crystal & symmetry & case & observed & functional & remark & result \\
\hline
BaCa$_{3}$Be$_{2}$N$_{4}$ & No. 38 & - & - & LAK & - & calculated band gap 0.95 eV \\
Be$_{2}$HgZnTe$_{4}$ & No. 8 & - & - & GGA-PBEsol & - & bulk modulus 51 GPa \\
LaMo$_{2}$Si$_{2}$C & No. 123 & - & - & DFT-LDA & - & density of states within about 0.2 eV of the Fermi level 0.487 states/eV per atom \\
chromium diphosphide & No. 194 & - & - & optB88-vdW+U & - & volume 14.8 Å³/atom \\
CsMgAgS2 & Cmme & -3% biaxial strain in the (010) plane & - & AM05 & - & volume 26.2 Å³/atom \\
1T-palladium diselenide & - & at 20 GPa & - & HSE12s & - & lowest optical phonon at the zone centre (negative if imaginary) 108.7 cm⁻¹ \\
Ce$_{4}$Mn$_{4}$SiGe$_{3}$ & No. 107 & - & - & MACE-MPA-0 (machine-learned potential) & - & volume 19.4 Å³/atom \\
Mg$_{2}$Cd$_{2}$Zn$_{2}$Te$_{5}$S & No. 5 & - & - & r2SCAN meta-GGA & - & hole mass (harmonic mean over directions) 0.342 m_e \\
Cu$_{4}$Hg$_{2}$SiGeS$_{8}$ & No. 6 & - & - & AM05 & doubtful: it includes the strain energy of another functional's geometry & formation energy -0.31 eV/atom \\
InAl$_{4}$N$_{2}$Sb$_{3}$ & No. 160 & - & - & HSE06 hybrid DFT & - & calculated band gap 0.00 eV \\
CsRbH$_{2}$S$_{2}$ & No. 6 & +0.75% biaxial strain in the (100) plane & - & PET-OMat-S (machine-learned potential) & - & lowest optical phonon at the zone centre (negative if imaginary) 36.93 cm⁻¹ \\
Ta$_{2}$PtCu$_{3}$ & No. 166 & - & - & HSE06 hybrid DFT & - & volume 14.3 Å³/atom \\
Al2Si2SO5 & Cm & - & - & r2SCAN meta-GGA & - & formation energy -2.53 eV/atom \\
LaCuP & I41md & - & - & GGA-PBEsol & - & formation energy -1.04 eV/atom \\
KAuS$_{2}$ & No. 127 & - & - & PET-OMat-S (machine-learned potential) & without LO-TO splitting & highest zone-center phonon frequency 321 cm-1 \\
BaCdLa$_{2}$O$_{5}$ & No. 71 & - & - & HSE06 hybrid DFT & - & calculated smallest direct gap 4.008 eV \\
HfNb$_{3}$Ru$_{2}$Zn$_{2}$ & No. 107 & - & - & r2SCAN meta-GGA & doubtful: the cell and its end members may not have kept one structure & energy of mixing from Hf2RuZn and Nb2RuZn in the P4/mmm structure 41.17 meV/atom \\
ScNaTe$_{2}$ & No. 164 & - & - & PET-OMat-S (machine-learned potential) & - & volume 29.5 Å³/atom \\
RuCoPbO$_{6}$ & No. 149 & at 4 GPa & - & v2-sregTM & - & density of states within about 0.2 eV of the Fermi level 0.464 states/eV per atom; spin polarisation near the Fermi level 24.15 %; largest spin moment on one atom 1.594 μB \\
Ca$_{2}$La$_{2}$Ir$_{3}$RuSn$_{4}$ & No. 42 & - & - & GGA-PBEsol & - & formation energy -0.57 eV/atom \\
MnFe$_{2}$Ga$_{3}$ & No. 65 & - & - & r2SCAN meta-GGA & - & lowest optical phonon at the zone centre (negative if imaginary) 86.24 cm⁻¹ \\
ordered HgS$_{0.75}$Te$_{0.25}$ & No. 8 & - & - & PET-OMat-S (machine-learned potential) & - & volume 29.3 Å³/atom \\
CaAuGaAl$_{2}$ & No. 107 & - & - & PET-OMat-S (machine-learned potential) & - & formation energy -0.57 eV/atom \\
Hf$_{2}$TiCoV$_{4}$Ge$_{4}$ & No. 38 & - & - & HSE06 hybrid DFT & - & formation energy -0.42 eV/atom \\
ordered Mg$_{0.2}$Cd$_{0.8}$Te & No. 82 & - & - & PET-OMAD-S+D3(BJ) (machine-learned potential) & - & bulk modulus 44 GPa \\
Ru2NiAl3 & P4/mmm & - & - & MS-PBEl & - & volume 12.9 Å³/atom \\
Pb$_{4}$S$_{2}$SeTe & No. 119 & at 1 GPa & - & r2SCAN meta-GGA & - & calculated band gap 0.36 eV \\
ordered Mg$_{0.25}$Zn$_{0.75}$O & No. 156 & +1.5% uniaxial strain along [0001] & Mg0.25Zn0.75O (alloy, wurtzite, P63mc): band gap 3.8 eV (film, 300 K, optical absorption) & PBE0 & - & calculated band gap 3.58 eV \\
BaSe$_{2}$S & No. 113 & -3% uniaxial strain along [100] & - & PBEsol+D3 & - & lowest optical phonon at the zone centre (negative if imaginary) 63.91 cm⁻¹ \\
molybdenum dinitride & No. 181 & - & - & r2SCAN+D3(BJ) & doubtful & static dielectric constant 52.1 \\
Ga$_{2}$CO & No. 166 & - & - & GGA-PBEsol & - & lowest optical phonon at the zone centre (negative if imaginary) 62.74 cm⁻¹ \\
Ti$_{2}$PdNi$_{3}$Al$_{2}$ & No. 115 & +1.5% shear strain between [001] and [100] & - & GGA-PBEsol & - & lowest optical phonon at the zone centre (negative if imaginary) 71.43 cm⁻¹ \\